Lattice constant c, by material and method

CsCu4S3 (P4/mmm). Calculations give 9.699 Å with DFT (r2SCAN). Measurements give 9.689 Å.

Sr2ZnReO6 (I4/m). Calculations give 8.099 Å with DFT (r2SCAN). In the lab it is 8.005 Å (diffraction).

GdBi2O4Br (P4/mmm). Calculations give 9.39 Å with DFT (PBE). Measurements give 9.172 Å (diffraction).

BaSnF4 (P4/nmm). Calculations give 10.81 Å with r2SCAN+D3(BJ), 10.83 Å with rev-vdW-DF2 and 10.87 Å with PBE+D3(BJ). Experiment gives 11.289 Å (powder, X-ray diffraction), 11.336 Å (powder, X-ray diffraction), 11.232 Å (tetragonal, powder, precipitated and leached in water, crystallites about 14 by 46 nm, X-ray diffraction) and 11.281 Å (298 K, neutron powder diffraction).

BaHBr (P4/nmm). Calculations give 7.449 Å with DFT (PBE). Measurements give 7.39 Å (powder, Guinier X-ray diffraction) and 7.428 Å (diffraction).

Hg-1223 (HgBa2Ca2Cu3O8). Calculations give 15.87 Å with DFT (PBEsol) and 16.28 Å with DFT (PBE). Measurements give 15.78 Å (Hg-1223), 15.784 Å (oxygen content 8+δ), 15.816 Å (HBCCO-1223, 298 K, partly Tl-substituted, excess oxygen, neutron diffraction) and 15.95 Å (Hg-1223).

CsPb2Br5 (I4/mcm). Calculations give 14.54 Å with DFT-LDA. In the lab it is 15.197 Å (powder XRD).

GdAg2 (I4/mmm). Calculations give 9.339 Å with hybrid DFT (HSE06), 9.108 Å with DFT-LDA and 9.313 Å with DFT (r2SCAN). Measurements give 9.352 Å (diffraction) and 9.296 Å (MoSi2 type, X-ray diffraction).

MoPO5 (P4/n). Calculations give 4.192 Å with DFT (PBEsol) and 4.233 Å with DFT (r2SCAN). In the lab it is 4.293 Å and 4.3 Å (tetragonal, single crystal, single-crystal x-ray diffraction).

K8Na3Tl13 (R-3m). Calculations give 23.37 Å with DFT (r2SCAN). Measurements give 23.154 Å (X-ray diffraction).

SrC4O4 (I41/amd). Calculations give 10.35 Å with hybrid DFT (HSE06). Measurements give 10.338 Å (SrADC type, tetragonal, 300 K, X-ray diffraction).

Rb3TaO8 (I-42m). Calculations give 7.654 Å with DFT-LDA, 7.969 Å with DFT (r2SCAN) and 7.962 Å with DFT (PBEsol). In the lab it is 8.07 Å (K3CrO8 type).